Calculated properties

ordered Sr$_{0.5}$Ca$_{0.5}$SnTe$_{1.5}$S$_{0.5}$ (space group Pm, no. 6) was studied in HSE06, where its formation energy equals -1.07 eV per atom.
the lanthanum yttrium palladium oxide LaY$_3$Pd$_4$O$_{10}$ (space group Pm, no. 6) was studied in PBE0, where its theoretical band gap equals 3.70 eV.
Within r²SCAN, TaSi$_2$C$_3$ (space group P3m1, no. 156) (remark: without LO-TO splitting) is found to have a highest zone-center phonon frequency of 803 cm⁻¹.
the Hf-Zr-Zn-In compound HfZrZnIn (space group I4/mmm, no. 139) (at p = 15 GPa) was studied in HSE06, where its lowest optical phonon at the zone centre (negative if imaginary) equals 93.09 cm⁻¹.
Within HSE06, Sr2Cr3As2O2 (space group I-4m2) (at 8 GPa) is found to have a theoretical band gap of 0.00 eV.
Within PET-OMat-S+D3(BJ) (machine-learned potential), KNa$_2$TlBrCl$_3$ (space group Pm, no. 6) is found to have a transverse speed of sound in a polycrystal of 1.752 km/s and an elastic Debye temperature of 192.5 K.
the rubidium cadmium thallium chloride RbCdTlCl$_6$ (space group P312, no. 149) was studied in rev-vdW-DF2, where its volume equals 31.2 Å³ per atom.
Within HSE12, Si$_3$CSn$_2$ (space group Imm2, no. 44) is found to have a theoretical band gap of 0.00 eV.
Within r²SCAN, the V-Rh-Ag compound VRh$_2$Ag (space group Ama2, no. 40) is found to have a density of states within about 0.2 eV of the Fermi level of 0.595 states/eV per atom.
titanium diselenide (TiSe$_2$) (space group P6$_3$mc, no. 186) ((0001) in-plane biaxial strain of +1.6%, no out-of-plane cell relaxation) was studied in optB88-vdW, where its theoretical band gap equals 0.00 eV. In the lab, unstrained TiSe2 (1T, normal state (1x1x1), P-3m1) shows a band gap of 0.07 eV (300 K, earlier equilibrium experiments).
silicon carbide (SiC) (space group I2$_1$2$_1$2$_1$, no. 24) was studied in PBEsol, where its volume equals 10.9 Å³ per atom. As measured, SiC (R3m) has a volume of 10.33 Å³/atom (diffraction).
TaZr$_3$C$_2$N$_2$ (space group P$\bar{6}$m2, no. 187) was studied in r²SCAN, where its density equals 8.750 g/cm³, its mean distance to the nearest neighbour equals 2.274 Å, its lattice constant a equals 3.187 Å, its lattice constant c equals 10.93 Å and its mean distance from the Zr site to its 6 nearest neighbours equals 2.306 Å.
Au2HgSnS3Te (space group Cm) was studied in HSE06 (remark: doubtful: it includes the strain energy of another functional's geometry), where its formation energy equals -0.14 eV per atom.
Within HSE06, Ca$_3$SeC$_3$ (space group P$\bar{6}$m2, no. 187) (-2.25% uniaxial deformation along [0001]) is found to have a lowest optical phonon at the zone centre (negative if imaginary) of 88.68 cm⁻¹.
Within optB86b-vdW, the magnesium lead tin sulfide Mg$_2$Pb$_2$SnS$_5$ (space group R3m, no. 160) (at p = 2 GPa) is found to have a theoretical smallest direct gap of 0.782 eV.
Within PET-OMAD-S (machine-learned potential), the lutetium gold germanide LuAuGe (space group P6$_3$mc, no. 186) is found to have a volume of 19.5 Å³ per atom. Experiment gives it a volume of 19.68 Å³/atom (diffraction).
B2PSb (space group R3m) was studied in r²SCAN, where its theoretical smallest direct gap equals 1.688 eV.
Within PBEsol, Ba2CuNiGe6 (space group Amm2) (at 4 GPa) (remark: without LO-TO splitting) is found to have a highest zone-center phonon frequency of 238 cm⁻¹.
the Ta-Zr-W-Mo compound TaZrWMo (space group F$\bar{4}$3m, no. 216) was studied in r²SCAN, where its formation energy equals 0.04 eV per atom.
Within r²SCAN, the cadmium zinc telluride Cd$_2$ZnTe$_3$ (space group P3m1, no. 156) is found to have a theoretical band gap of 1.17 eV.
the gold indium selenide AuInSe$_2$ (space group R$\bar{3}$m, no. 166) was studied in PBEsol, where its volume equals 27.3 Å³ per atom.
Within rVV10, YHBr2 (space group P63/mmc) is found to have a lowest optical phonon at the zone centre (negative if imaginary) of 20.36 cm⁻¹.
Within HSE06, ordered Mg$_{0.2}$Cd$_{0.4}$Hg$_{0.4}$Te (space group Imm2, no. 44) is found to have a theoretical smallest direct gap of 1.082 eV.
Within PBEsol, the strontium magnesium silicide SrMgSi (space group P4$_2$/mmc, no. 131) (remark: without LO-TO splitting) is found to have a highest zone-center phonon frequency of 262 cm⁻¹.